Computed values

HSE06 hybrid DFT gives Cd3 O4 Zn1 in P4̄3m (remark: doubtful: it includes the strain energy of another functional's geometry) an energy of mixing ΔE_mix (reference states: ZnO and CdO, both in space group F4̄3m) of 17.04 meV/atom.

GGA-PBEsol predicts that neutral antisite Sn on the Cu sublattice in Cu1 F1 P1 Sn1 in P4/mmm (32-site supercell) has a mean density of states in a window of roughly ±0.4 eV centred on E_F of 0.215 states/eV per atom.

PBE+D3(BJ) predicts that the (100) surface of GaAlO3 in Pmn21 (10.7 Å film) (remark: doubtful: the cells may differ in a second way, such as a distortion that only some of them made, so their differences needn't come from the stated change) has an IP of 6.89 eV.

GGA-PBE gives the (0 1 0) face of La1 Si2 Ti1 in Pmc2₁ (thickness t = 18.9 Å) a work function of 2.67 eV.

LDA+U gives neutral Cu in an interstitial position in Ag1 Fe1 Mo2 O8 in P2 (24-site supercell) (remark: not the ground state) a total magnetic moment per cell of 9 μB and a largest local magnetic moment (spin contribution) of 4.088 μB.

GGA-PBE gives the (001) surface of Mo in Im-3m (6.3 Å film) a mean density of states in a window of roughly ±0.2 eV centred on E_F of 1.304 states/eV per atom.

GGA-PBEsol gives a neutral Se-on-Te antisite (site 3 of 3) in a sheet of BiSb3Se3Te3 (20-atom cell) (remark: doubtful) an IP of 5.10 eV.

GGA-PBEsol predicts that the (112̄0) face of Ga1 In1 P1 Sb1 in P3m1 (thickness t = 6.3 Å) has a surface formation energy of 0.55 J/m².

PBE+D3 gives the (112̄0) face of In3 P1 Sb2 in P3m1 (thickness t = 4.5 Å) (remark: doubtful: it includes the strain energy of another functional's geometry) a surface formation energy of 0.43 J/m².

revPBE gives the (1 1 0) face of zinc-blende GaP in F4̄3m (thickness t = 7.8 Å) (remark: doubtful: it includes the strain energy of another functional's geometry) a surface formation energy of 0.63 J/m². Experimentally, it has a surface energy of 0.94 J/m² ((110) face, fracture energy, fracture experiments).

DFT-LDA predicts that the (110) surface of Li2ClF in P4/mmm (16.5 Å film) has a surface formation energy of -0.18 J/m².

GGA-PBEsol gives the (112̄0) face of Mg2 N2 Sr1 in P3̄m1 (thickness t = 7.3 Å) a computed E_g (direct) of 0.667 eV.

DFT-LDA predicts that a freestanding sheet of S4 Se2 Zr3 in C2/m (2-layer slab) has a CBM depth below vacuum of 5.57 eV.

r2SCAN meta-GGA gives a neutral N vacancy in zinc-blende AlN (54-atom supercell, Al-rich conditions) (remark: doubtful: it includes the strain energy of another functional's geometry) a formation enthalpy of 3.35 eV.

PBE+D3 gives the (112̄0) face of Bi1 Na1 S2 in R3̄m (thickness t = 4.0 Å) a computed band gap of 2.26 eV. Experimentally, Bi1 Na1 S2 (alloy, Fm-3m) has a band gap of 1.4 eV (nanostructure, optical absorption).

optB88-vdW gives the (1 0 0) face of Ga1 In4 Sb5 in I4̄m2 (thickness t = 7.0 Å) a CBM depth below vacuum of 4.55 eV.